Computed values

| Formula | Space group | System | experimental value | Theory | Remark | Result |
|---|---|---|---|---|---|---|
| InGaTe₂ (indium gallium telluride) | - | Zn incorporated on the Ga sublattice (Zn_Ga) in a sheet, substituted fraction x = 1/9 | - | PBEsol+D3 | doubtful: it includes the strain energy of another functional's geometry | substitution energy E_sub 1.06 eV |
| CGe₃Si₃Sn(010) | Cm | 5.7 Å thick | - | PBE | - | surface energy per unit area 0.78 J/m2 |
| hcp Fe | P63/mmc | - | Fe (Im-3m): volume 11.84 Å³/atom (diffraction) | PET-OMAD-S (machine-learned potential) | - | cell volume per atom 9.8 Å³/atom |
| Br₃Cl₃Ti₂ | Pm | - | - | PBE+D3(BJ) | - | formation energy -1.59 eV/atom |
| CuGaOS | P3m1 | - | - | MACE-MPA-0 (machine-learned potential) | - | cell volume per atom 15.5 Å³/atom |
| GaS (gallium(II) sulfide) | - | two-dimensional structure | - | HSE06 | - | E_vac − E_CBM 3.55 eV |
| Hf₂GaSb₃ (hafnium gallium antimonide) | P4̄m2 | neutral vacancy on the Sb sublattice (V_Sb) (8-fold site), 24 atoms per supercell | - | PBEsol | - | average outward displacement of the defect's nearest neighbors -0.084 Å; maximum displacement of a host atom from its unrelaxed position 0.204 Å |
| Ge3Si | Imm2 | (010) surface, 13.1 Å film, hydrogen-capped | - | PBE | - | ionization energy 4.24 eV |
| Sr2ZrSnO6 | P4/mbm | - | - | PBEsol | doubtful | harmonic mean of the directional hole effective masses 2.294 m_0 |
| K₂HgO₂ (potassium mercury oxide) | I4/mmm | (100) facet, 7.8 Å thick | - | PBEsol | - | ionization energy 2.85 eV |
| 2H-tantalum disulfide | - | - | - | LDA (VWN) | - | density of states within about 0.2 eV of the Fermi energy 0.766 states/eV per atom |
| Br₃Cl₅TaY | P1 | - | - | PBE+D3(BJ) | - | crystallographic density D_x 3.796 g/cm3; mean nearest-neighbour (NN) spacing 2.452 Å; lattice parameter along the a axis 6.324 Å; lattice constant b 6.344 Å; c-axis lattice parameter 7.668 Å; average Cl nearest-neighbor distance 2.383 Å |